Simulation summary

According to GGA-PBE, LaY5Ta2O14 (C2/m, no. 12) has a hole mass (harmonic mean over directions) of 1.962 m_e.
According to GGA-PBEsol, kesterite Cu2ZnSnSe4 (I-4) (+3% biaxial strain in the (100) plane) has a lattice constant c of 11.66 Å, a density of 5.619 g/cm³, a mean distance to the nearest neighbour of 2.441 Å, a shortest distance from Sn to its first shell of neighbours of 2.604 Å, a longest distance from Sn to its first shell of neighbours of 2.604 Å and a strain normal to the (100) plane of -3.927 %. Experimentally, unstrained Cu2ZnSnSe4 (tetragonal, I-4) has a density of 5.62 g/cm³ (experimental). Experimentally, unstrained Cu2ZnSnSe4 (I-4) has a = 5.694, c = 11.353 Å (300 K, powder XRD).
According to GGA-PBE, tetragonal SiS2 (-0.8% (001) biaxial strain) has a lattice constant a of 5.595 Å, a lattice constant c of 8.786 Å, a density of 2.227 g/cm³, a mean distance to the nearest neighbour of 2.152 Å, a shortest distance from S to its first shell of neighbours of 2.152 Å and a longest distance from S to its first shell of neighbours of 2.152 Å. In experiments on unstrained SiS2 (I-42d), a = 5.42, c = 8.718 Å (diffraction). In experiments on unstrained SiS2 (orthorhombic, Ibam), the density is 2.02 g/cm³.
At the r2SCAN+D3(BJ) level, K2SrH2Br2 (P4/mmm, no. 123) (remark: doubtful) shows a lattice constant c of 10.18 Å.
According to PET-OMat-S (machine-learned potential), IrNi3Sn4 (R3m, no. 160) has a lowest optical phonon at the zone centre (negative if imaginary) of -77.67 cm⁻¹.
At the PET-OMAD-S (machine-learned potential) level, LiAlS2 (Pmmm, no. 47) shows a volume of 20.8 Å³/atom.
At the DFT-LDA level, PbClBr (P4/nmm, no. 129) (remark: without LO-TO splitting) shows a top optical phonon of 175 cm-1.
At the PET-OMAD-S (machine-learned potential) level, MgAg6Cl8 (Fm-3m) (+0.8% biaxial strain in the (110) plane) shows an energy relative to the unstrained cell of 0.346 meV/atom and a mean in-plane stress, positive in tension of 0.322 GPa.
At the PBE+D3(BJ) level, Sb2S3 (R-3m) shows a bulk modulus of 38 GPa. Measurements on Sb2S3 (Pnma) find a bulk modulus of 26.9 GPa (pressure-volume equation of state).
According to HSE06@PBE, Rb4Ca3CdCl12 (Im-3m, no. 229) (under uniaxial strain of +1.5% in the [001] direction) has a computed band gap of 6.11 eV.
According to RPBE, rocksalt RbF has a mean electron mass of 0.51 m_e.
According to WC, CsCl-type TlBr (Pm-3m) has a computed smallest direct gap of 1.533 eV. Measurements on it find a smallest direct gap of 3.02 eV.
According to MACE-MPA-0 (machine-learned potential), Fe3Si (Fm-3m) has an energy of formation of -0.30 eV/atom. In the lab, it shows a formation enthalpy of -93.72 kJ/mol.
According to MS2, Ni3AgCu2Bi2 (Pmm2) has a density of states within about 0.2 eV of the Fermi level of 0.608 states/eV per atom.
According to r²SCAN, InB2N3 (Cmc21, no. 36) (+1.5% (100) biaxial strain) has an energy relative to the unstrained cell of 8.460 meV/atom and a mean in-plane stress, positive in tension of 10.46 GPa.
According to PBE0@PBE, an isolated sheet of InSe has an ionization energy of 6.74 eV.
At the PET-OMAD-S (machine-learned potential) level, Sn3CGe2 (I-4m2, no. 119) shows an energy of formation of 0.44 eV/atom.
According to GGA-PBE, YTlOSe (Pmm2, no. 25) (+1.6% biaxial (010) strain at constant perpendicular cell length) has a mean distance to the nearest neighbour of 2.528 Å.
At the WC level, CuAu-ordered In0.5Ga0.5Sb shows an energy relative to the P3m1 structure of -17.01 meV/atom.
At the PBE+D4 level, In2Al5P2Sb5 (Cm, no. 8) shows a hole mass (harmonic mean over directions) of 0.265 m_e.
At the r²SCAN level, Ge2N2O (Cmc21, no. 36) (in the unit cell of Ti2N2O) shows a computed band gap of 1.60 eV.
According to r²SCAN, Cd5ZnTe6 (C2/m, no. 12) has a volume of 28.6 Å³/atom.
According to r²SCAN, Sr4AlSbO8 (C2/m, no. 12) has a volume of 13.6 Å³/atom.
According to GGA-PBE, NaLuAg8Sb4 (C2/m, no. 12) has a density of states within about 0.4 eV of the Fermi level of 0.193 states/eV per atom.
At the r²SCAN level, Al2Pt (Fm-3m, no. 225) (in the unit cell of Al2Cu) shows a bulk modulus of 205 GPa.
According to r²SCAN, ordered Al0.2Sc0.8N (R-3m, no. 166) (+2% (0001) biaxial strain) has an energy relative to the unstrained cell of 13.73 meV/atom and a mean in-plane stress, positive in tension of 9.887 GPa.
According to PBE+U, AgFeZn2F7 (Imma, no. 74) has an energy of formation of -2.30 eV/atom.
According to r2SCANh, ZrS2 (P21/c, no. 14) has a computed band gap of 1.38 eV. Measurements on ZrS2 (phase not stated) find a band gap of 1.68 eV (single crystal, 298 K, indirect, E perpendicular to c, optical transmission).
According to GGA-PBEsol, BaCo2CN (Fmmm, no. 69) has a lattice constant a of 8.544 Å, a lattice constant b of 8.595 Å, a lattice constant c of 9.031 Å, a density of 5.633 g/cm³, a mean distance to the nearest neighbour of 2.045 Å and a shortest distance from Ba to its first shell of neighbours of 3.197 Å.
At the DFT-LDA level, CdI2-type NiTe2 (-0.75% (10-10) biaxial strain) shows a volume of 21.6 Å³/atom. In experiments on unstrained NiTe2 (P-3m1), the volume is 22.94 Å³/atom (diffraction).
According to r²SCAN, K4Cd2CS2 (P4/mmm, no. 123) (under an applied pressure of 2 GPa) has a volume of 24.8 Å³/atom.
According to DFT-LDA, Ti2CoCu (P21/m, no. 11) has a density of states within about 0.2 eV of the Fermi level of 1.007 states/eV per atom.